r2SCAN+D3(BJ)-ATM predicts that K$_2$TaNbO$_6$ [P4/mmm, no. 123] (+5.4% shear strain between [001] and [100]) (remark: doubtful) has an electron effective mass m* of 0.43 m₀.
DFT (r2SCAN) predicts that RuCo2PdSi8 [Pmmm] has a DOS within ~0.4 eV of E$_F$ of 0.284 states/eV per atom.
WC gives Na$_2$TaNbO$_6$ [R$\bar{3}$, no. 148] an E$_{form}$ of -2.73 eV atom⁻¹.
DFT (LDA) predicts that a 2D sheet of WSeTe (remark: doubtful) has an ionisation energy of 4.95 eV.
As measured, unstrained SiO2 (P42/mnm) has an optical gap of 8.75 eV (single crystal, 290 K, optical absorption threshold). HSE06@PBE gives coesite (SiO2) [C2/c] (-4.5% biaxial strain in the (001) plane) a theoretical smallest valence-to-conduction band gap at the same k-point of 8.128 eV.
DFT (r2SCAN) predicts that ZrNiSi$_2$ [Pmc2$_1$, no. 26] (+0.5% biaxial strain in the (100) plane) has a longest center-to-vertex distance in the Zr coordination polyhedron of 3.104 Å and a perpendicular strain ε$_⊥$ along the (100) normal of -0.557 %.
DFT-PBEsol predicts that Ba$_4$BiAsSb$_2$O$_{12}$ [I4/mmm, no. 139] (+2% uniaxial strain along [001]) has a cell volume per atom of 14.9 Å³/atom.
optB88-vdW gives ordered WSe$_{1.5}$Te$_{0.5}$ [Imm2, no. 44] (Imm2 order with 29% unlike pairs) an E$_{form}$ of -0.38 eV atom⁻¹.